formula, space group, system, theory, remark, result, lab value
ZrSn2Se6, C2/m, -, optB88-vdW, -, computed band gap 0.00 eV, -
YAgTe2, P-421m, +1% uniaxial strain along [110], MACE-MPA-0 (machine-learned potential), -, "energy relative to the unstrained cell 0.554 meV/atom; uniaxial stress, positive in tension 0.584 GPa", -
wurtzite cadmium(II) sulfide, -, -, AM05, without LO-TO splitting, highest zone-center phonon 292 cm-1, "CdS (F-43m): highest zone-centre phonon 246 cm⁻¹ (film, 4.1 nm, 100 K, in situ resonant Raman)"
TiReFeIr, P4mm, on the lattice of TiReFeCo, PBE, -, computed band gap 0.00 eV, -
ordered Si2.5Ge0.5N4, Pm, +1.5% [100] uniaxial strain, PBEsol, -, longest distance from N to its first shell of neighbours 1.841 Å; mean transverse strain -0.414 %, -
NbWS3Se, P3m1, -2.4% equibiaxial strain in (0001), PBE+D3(BJ), -, "energy relative to the unstrained cell 18.16 meV/atom; mean in-plane stress, positive in tension -6.645 GPa", -
orthorhombic platinum monosilicide, Pnma, -2.25% equibiaxial strain in (010), r2SCAN, -, "density of states within about 0.2 eV of the Fermi level 0.207 states/eV per atom; mean in-plane stress, positive in tension -6.383 GPa", -
Hf2ZrTi3N6, Cm, +1% equibiaxial strain in (001), PBEsol, -, computed band gap 0.00 eV, -
ZnAl, R-3m, -, PBE+D3, doubtful: the result may have an error that comes from the set-up or the analysis; without LO-TO splitting, highest zone-center phonon 284 cm-1, -
NaMgSb, P4/nmm, -, r2SCAN, -, elastic constant C33 54.98 GPa; elastic constant C44 14.73 GPa; Poisson's ratio (Hill average) 0.248; longitudinal speed of sound in a polycrystal 3.951 km/s; transverse speed of sound in a polycrystal 2.288 km/s; elastic Debye temperature 250.7 K, -
Pb4Sn3Se7, R-3m, -, r2SCAN, -, formation energy -0.58 eV/atom, -
ordered Mo0.75W0.25Se2, Imm2, -, PBE+D3(BJ), -, volume 19.8 Å³/atom, -